DFT results

When Ba3Ga3Si2NbO14 in P321 is calculated with DFT-PBEsol, the lattice parameter along the a axis is 8.532 Å, the unit-cell parameter c is 5.194 Å, the ρ is 5.042 g/cm3, the mean nearest-neighbor separation is 1.861 Å, the smallest first-neighbour distance of silicon is 1.606 Å and the longest Si bond length in the first coordination shell is 1.659 Å. Measurements on it find a = 8.511, c = 5.194 Å (single crystal, 296 K, single-crystal X-ray diffraction).

We ran DFT-PBE on TiHf2GeSi4 in Pm (uniaxial strain ε = -1.2% along [010]) and found that its lattice parameter along the a axis is 5.305 Å, its b lattice parameter is 3.552 Å, its unit-cell parameter c is 7.134 Å, its ρ is 7.286 g/cm3, its mean nearest-neighbor separation is 2.506 Å and its smallest first-neighbour distance of hafnium is 2.715 Å.

We ran DFT-PBEsol on ordered Hg0.5Zn0.5Te in R3m and found that its lattice parameter along the a axis is 4.447 Å, its unit-cell parameter c is 21.85 Å, its ρ is 6.938 g/cm3, its mean nearest-neighbor separation is 2.680 Å, its smallest first-neighbour distance of mercury is 2.785 Å and its longest Hg bond length in the first coordination shell is 2.797 Å.

When B2NP in P3m1 is calculated with r²SCAN+D3(BJ), the lattice parameter along the a axis is 2.700 Å, the unit-cell parameter c is 18.94 Å, the ρ is 2.775 g/cm3 and the mean nearest-neighbor separation is 1.684 Å.

When MoW2O9 in P-3m1 (uniaxial strain ε = -1.5% along [0001]) is calculated with DFT-r2SCAN, the lattice parameter along the a axis is 5.408 Å, the unit-cell parameter c is 6.487 Å, the ρ is 6.139 g/cm3, the mean nearest-neighbor separation is 1.897 Å, the smallest first-neighbour distance of molybdenum is 1.894 Å and the longest Mo bond length in the first coordination shell is 1.894 Å.

We ran DFT-r2SCAN on Ta3Ti2N5 in R-3m (at 20 GPa) and found that its lattice parameter along the a axis is 2.988 Å, its unit-cell parameter c is 37.39 Å, its ρ is 12.21 g/cm3, its mean nearest-neighbor separation is 2.111 Å and its average of the 6 shortest interatomic distances from the Ti site is 2.085 Å.

When cotunnite-type SrH2 in Pnma (-1.2% biaxial strain in the (001) plane) is calculated with DFT-PBE, the lattice parameter along the a axis is 6.288 Å, the b lattice parameter is 3.813 Å, the unit-cell parameter c is 7.357 Å, the ρ is 3.375 g/cm3, the mean nearest-neighbor separation is 2.473 Å and the smallest first-neighbour distance of hydrogen is 2.416 Å. In experiments on SrH2 (Pnma), a = 6.382, b = 3.874, c = 7.322 Å (powder X-ray diffraction, on the paper's own axes). In experiments on unstrained SrH2 (distorted PbCl2 type, Pnma), the density is 3.27 g/cm³.

When Ag5Mn2O6 in P-31m is calculated with PBE+U, the lattice parameter along the a axis is 5.626 Å and the unit-cell parameter c is 6.236 Å.

When ordered Hf0.75Zr0.25O2 in P1 is calculated with DFT-r2SCAN, the lattice parameter along the a axis is 5.026 Å, the b lattice parameter is 5.053 Å, the unit-cell parameter c is 5.238 Å, the ρ is 9.421 g/cm3, the mean nearest-neighbor separation is 2.057 Å and the smallest first-neighbour distance of hafnium is 2.022 Å.

When SnWSe4 in P2/m (at 1 GPa) is calculated with rev-vdW-DF2, the lattice parameter along the a axis is 5.698 Å, the b lattice parameter is 3.565 Å, the unit-cell parameter c is 6.909 Å, the ρ is 7.330 g/cm3, the mean nearest-neighbor separation is 2.575 Å and the smallest first-neighbour distance of tin is 2.790 Å.

We ran DFT-PBE on InAlGa2Sb4 in Pmm2 (uniaxial strain ε = +4.5% along [010]) and found that its lattice parameter along the a axis is 4.481 Å, its b lattice parameter is 18.89 Å, its unit-cell parameter c is 6.121 Å, its ρ is 4.926 g/cm3, its mean nearest-neighbor separation is 2.735 Å and its smallest first-neighbour distance of gallium is 2.698 Å.

When LaLuO3 in P-3m1 is calculated with DFT-PBE, the lattice parameter along the a axis is 3.773 Å, the unit-cell parameter c is 11.83 Å, the ρ is 8.238 g/cm3 and the mean nearest-neighbor separation is 2.325 Å.